compound & symmetry & system & theory & HSE06+G0W0 band gap [eV] & minimum spin-conserving direct band gap (HSE06+G0W0) [eV] & energy separation between spin-up and spin-down conduction band minima from one-shot GW on HSE06 [eV] & VBM spin splitting (G0W0, HSE06 starting point) [eV] & measured \\
\hline
rhombohedral La2NiMnO6 & - & start: HSE06 & G0W0 from HSE06 & 3.22 & 3.85 & 0.74 & 0.27 & La2NiMnO6 (P21/c): band gap 1.4 eV \\
cubic perovskite AgNiF3 & - & start: HSE06 & G0W0 from HSE06 & 4.83 & 4.85 & 0.00 & 0.00 & - \\
ilmenite-type NiMnO3 & R-3 & start: HSE06 & G0W0 from HSE06 & 3.50 & 3.57 & 0.21 & 0.09 & NiMnO3 (rhombohedral, R-3): band gap 2.2 eV (nanostructure, UV-visible absorption) \\
K3Mn2P2F & No. 139 & start: HSE06 & G0W0 from HSE06 & 1.62 & 1.62 & 0.00 & 0.00 & - \\
cobalt chromium fluoride CoCrF6 & No. 14 & start: HSE06 & G0W0 from HSE06 & 4.27 & 4.30 & 0.00 & 0.00 & - \\
CrSBr & Pmmn & start: HSE06 & G0W0 from HSE06 & 2.57 & 2.60 & 0.95 & 0.25 & band gap 1.5 eV (single crystal, direct, approximate value) \\
zinc manganese selenide ZnMnSe2 & No. 115 & start: HSE06 & G0W0 from HSE06 & 3.42 & 3.42 & 0.00 & 0.00 & - \\